DFT results

1. Cd<sub>2</sub>SSe (R-3m), (11-20) surface, 4.0 Å thick: GGA-PBE electron affinity 4.30 eV
2. α-germanium selenide (Pnma), isolated sheet, 3 layers thick: HSE ionization energy 4.84 eV [experiment: GeSe (orthorhombic (GeS-type, Pnma)): ionisation energy = 5.47 eV (photoemission)]
3. Hg3S2Te (P3m1), (11-20) surface, 8.8 Å film: r²SCAN nearest-neighbor distance averaged over all atoms 2.542 Å, distance between the top and bottom atomic planes of the slab 7.672 Å, shortest interatomic distance 2.482 Å
4. Mg<sub>2</sub>Al<sub>3</sub>InS<sub>8</sub> (R-3m): HSE theoretical VBM–CBM gap 2.75 eV
5. Hg2ZnTe3 (Imm2), (010) surface, 6.7 Å film: GGA-PBEsol theoretical minimum direct band gap 1.407 eV
6. NbP (I41md), (110) surface, 3.5 Å film: revPBE (remark: doubtful: it includes the strain energy of another functional's geometry) surface energy 1.93 J/m^2
7. bismuth sulfide (Bi<sub>2</sub>S<sub>3</sub>) (R-3m), isolated sheet, 2 layers thick: rev-vdW-DF2 ionization energy 6.27 eV
8. ferric oxide (Fe<sub>2</sub>O<sub>3</sub>) (R-3c), (0001) surface, 4.4 Å thick: GGA-PBEsol (remark: doubtful) surface energy 1.19 J/m^2 [experiment: Fe2O3 (haematite, R-3c): mean surface energy = 1.357 J/m² (surface free energy in vacuo)]